DFT results

Calculations on Sc4Sn2C (I4/mmm) with r²SCAN yield a calculated energy gap of 0.00 eV.

Calculations on epsilon-Ti2N (P42/mnm) with r2SCAN+rVV10 yield a calculated energy gap of 0.00 eV.

With HSE, we obtain for tetragonal Al$_2$BeN$_4$Si (I$\bar{4}$, #82) a calculated energy gap of 4.68 eV.

With r2SCAN+rVV10, we obtain for rhombohedral As$_4$TeTh$_5$ (R$\bar{3}$m, #166) a calculated energy gap of 0.00 eV.

With r2SCANh, we obtain for rhombohedral KNdO$_2$ (R$\bar{3}$m, #166) (remark: 4f levels left out) a calculated energy gap of 4.94 eV.

Measurements on AgInO2 (R-3m) find an optical gap of 1.9 eV (optical onset). With r2SCANh, we obtain for 3R-silver indium oxide a calculated energy gap of 1.50 eV.

With HSE, we obtain for tetragonal CdClF (P4/nmm, #129) a calculated energy gap of 3.82 eV.

With r²SCAN, we obtain for monoclinic CsCuHfTe$_3$ (P2$_1$/m, #11) a calculated energy gap of 0.31 eV.